First-principles data

We ran revTPSS on rhombohedral sulfur [R-3] (remark: it relaxed far from the starting structure) and found that its volume is 36.6 Å³ per atom. Experimentally, it has a volume of 23.56 Å³/atom (183 K, diffraction).
When GaSb (gallium antimonide) is calculated with r2SCANh, the lattice constant a is 6.117 Å. Measurements on GaSb (F-43m) find a = 6.09 Å (single crystal, 300 K).
We ran PBE0 on senarmontite (antimony trioxide) and found that its theoretical band gap is 5.25 eV. As measured, it has a band gap of 4.2 eV (senarmontite).
When Br1 Fe1 O5 Te2 [P2_1/c] is calculated with r2SCAN+U+rVV10 (remark: in its own antiferromagnetic order), the magnetic moment is 0.00 μB per atom.
When rock-salt lanthanum monoselenide [Fm-3m] is calculated with PBE, the volume is 28.4 Å³ per atom. As measured, it has a volume of 27.60 Å³/atom (diffraction).
When CdI2-type zirconium diselenide is calculated with r2SCAN0, the lattice constant a is 3.807 Å and the lattice constant c is 6.421 Å. In the lab, ZrSe2 (P-3m1) shows a = 3.771, c = 6.129 Å.
When As1 K3 Nb2 Se11 [Cc] is calculated with revPBE, the lattice constant a is 15.654 Å, the lattice constant b is 14.005 Å, the lattice constant c is 10.415 Å and the cell angle β is 97.96 degrees.
We ran optB88-vdW on C2 Co1 Lu1 [Amm2] and found that its longitudinal speed of sound is 5.76 km/s, its transverse speed of sound is 3.26 km/s and its Debye temperature is 474 K. Experimentally, it has a Debye temperature of 444 K (orthorhombic CeNiC2-type, calorimetric, low temperature specific heat).
When spinel CdCr2S4 [Fd-3m] is calculated with revPBE+D3 (remark: D3 may have made this false), the spin moment of Cr is 2.69 μB. When CdCr2S4 (Fd-3m) is measured, the ordered moment is 3 μB (normal cubic spinel, single crystal, for Cr, 2 K, SQUID magnetometry).
When tetragonal diiron boride [I4/mcm] is calculated with vdW-DF2, the lattice constant a is 5.135 Å and the lattice constant c is 4.331 Å. Measurements on it find a = 5.11 Å (tetragonal).
We ran optB86b-vdW on B4 Cr3 [Immm] and found that its lattice constant a is 2.932 Å, its lattice constant b is 2.909 Å and its lattice constant c is 12.994 Å. In the lab, it shows a = 2.949, b = 2.992 Å (powder, X-ray diffraction, on the paper's own axes).
We ran vdW-DF-cx on LiH (lithium hydride) [Fm-3m] and found that its isotropic shear modulus is 41.9 GPa, its isotropic Young's modulus is 89.2 GPa, its isotropic Poisson's ratio is 0.0641, its elastic constant C11 is 80.8 GPa, its elastic constant C12 is 10.7 GPa and its elastic constant C13 is 10.7 GPa. Experimentally, it has a shear modulus of 35 GPa (polycrystal, 298 K, 7Li isotope, ultrasound), a Young's modulus of 79.3 GPa (polycrystal, 298 K, 7Li isotope, Voigt average of single-crystal constants, ultrasound), a Poisson's ratio of 0.106 (isotropic average of measured elastic constants), a C11 of 67.2 GPa (B1, single crystal, 298 K) and a C12 of 14.8 GPa (NaCl type, single crystal, 298 K, 7Li isotope, ultrasonic).
When wurtzite CdS [P63mc] is calculated with PBEsol, the theoretical band gap is 1.09 eV. Experimentally, it has a band gap of 2.4 eV (bulk).
We ran PBEsol, at 300 K with vibrations, on the crystal relaxed again in that on CoCO3 (cobalt carbonate) [R-3c] and found that its volume is 9.2 Å³ per atom. As measured, it has a volume of 9.37 Å³/atom (diffraction).
We ran optB88-vdW on Nb4AlC3 MAX phase and found that its volume is 13.1 Å³ per atom.
When Ba3 P4 S16 Tb2 [Pbcn] (r²SCAN-relaxed geometry) is calculated with G0W0 from HSE06 (remark: 4f levels left out), the theoretical least direct gap is 4.35 eV.